* TaGaBa$_{2}$O$_{6}$ [P4/mmm, No. 123], biaxially strained by +1.2% in the (100) plane: MACE-MPA-0 (machine-learned potential) volume per atom 14.1 Å³ per atom
* SrHfZn6Ge3 [P-6]: BLYP volume per atom 19.0 Å³ per atom
* AlB$_{7}$N$_{8}$ [Cm, No. 8], at 4 GPa: PBE+D3(BJ) volume per atom 8.6 Å³ per atom
* In4O4SeS [P-6m2], +0.5% biaxial strain in the (0001) plane: SevenNet-0 (machine-learned potential) volume per atom 15.9 Å³ per atom
* MnFePt6 [P4/mmm]: DFT-PBE volume per atom 15.0 Å³ per atom
* TiSi$_{2}$O$_{6}$ [C2, No. 5], biaxially strained by -1.5% in the (001) plane: PET-MAD-S 1.6 (machine-learned potential) volume per atom 14.0 Å³ per atom
* MoMn2Si [Fm-3m]: DFT (LDA) volume per atom 11.6 Å³ per atom
* Sn$_{2}$SiGeS$_{4}$Se$_{4}$ [C2, No. 5]: PET-OMAD-S (machine-learned potential) volume per atom 26.7 Å³ per atom
* SnZnN$_{2}$ [R3m, No. 160]: PBE+D3(BJ) volume per atom 13.9 Å³ per atom
* Cd2Ge2N3Cl3 [R3]: PET-OMAD-S (machine-learned potential) volume per atom 16.5 Å³ per atom
* Bi$_{6}$Fe$_{2}$Sm$_{5}$ [Pbam, No. 55]: DFT-PBE volume per atom 29.8 Å³ per atom
* ScGe$_{2}$NbO$_{6}$ [Amm2, No. 38], biaxially strained by -3% in the (001) plane: DFT-PBEsol volume per atom 13.0 Å³ per atom
* CuK$_{2}$SbCl$_{6}$ [Fm-3m, No. 225]: DFT-PBEsol volume per atom 26.1 Å³ per atom
* PdNiGeSi [Pmn21]: DFT-PBE volume per atom 14.5 Å³ per atom
* Sn$_{2}$Pb$_{2}$Au [Ccc2, No. 37]: DFT-r2SCAN volume per atom 27.5 Å³ per atom
* Ga2SbAs [Pmn21]: PBEsol+D3(BJ) volume per atom 24.9 Å³ per atom
* TiSnPb$_{2}$O$_{6}$ [Pmm2, No. 25]: LAK volume per atom 13.6 Å³ per atom
* ordered Si$_{0.5}$Ge$_{0.5}$ [Pmna, No. 53]: DFT-r2SCAN volume per atom 21.4 Å³ per atom
* WGe2 [P6222]: DFT (LDA) volume per atom 14.6 Å³ per atom
* rock-salt LaSe [Fm-3m]: DFT-PBE volume per atom 28.4 Å³ per atom; vs experiment: volume 27.65 Å³/atom (diffraction)
* α-quartz SiO2 [P3221]: PET-OMat-S (machine-learned potential) volume per atom 13.3 Å³ per atom; vs experiment: volume 12.58 Å³/atom (298 K, diffraction)
* zinc-blende ZnS [F-43m, No. 216]: DFT-r2SCAN volume per atom 19.4 Å³ per atom; vs experiment: volume 19.84 Å³/atom (diffraction)
* GaBP$_{2}$ [R3m, No. 160], biaxially strained by +2% in the (0001) plane: DFT-r2SCAN volume per atom 16.6 Å³ per atom
* Ni$_{3}$Co$_{5}$Fe$_{2}$ [P3m1, No. 156]: EAM (force field) volume per atom 11.1 Å³ per atom